Computed values

Ir2AuZn4 in Cmmm by HSE → theoretical band gap 0.00 eV
triclinic Gd3CuO6 in P-1 by TM → theoretical band gap 0.48 eV
orthorhombic YIn2AlN4 in Cmmm by LDA → theoretical band gap 0.64 eV
ScKSe2 in R3m by MS2 → theoretical band gap 1.98 eV
rhombohedral MgCdPd3Si in R3m, under uniaxial strain of +1.6% in the [1-100] direction by HSE → theoretical band gap 0.00 eV
tetragonal Fe2CrCSn in P4/mmm, under uniaxial strain of -3% in the [001] direction by HSE → theoretical band gap 0.00 eV
trigonal AgAlO2 in P3m1 by EV93 → theoretical band gap 1.51 eV; vs measured: AgAlO2 (Pna21): band gap 2.95 eV (powder)
Na2LaBiTe4 in P2/m by HSE → theoretical band gap 1.79 eV
orthorhombic ordered MgS0.2Se0.8 in Immm, under an applied pressure of 8 GPa by DD-RSH-CAM → theoretical band gap 3.27 eV
tetragonal ordered Ga0.5Al0.5N in P4/nmm, under an applied pressure of 2 GPa by HSE → theoretical band gap 3.45 eV
Sc2InAlN4 in Cmmm, -3% biaxial strain in the (100) plane by r²SCAN0 → theoretical band gap 2.85 eV
Al3PAsSb in C222, -2% uniaxial strain along [010] by HSE → theoretical band gap 1.58 eV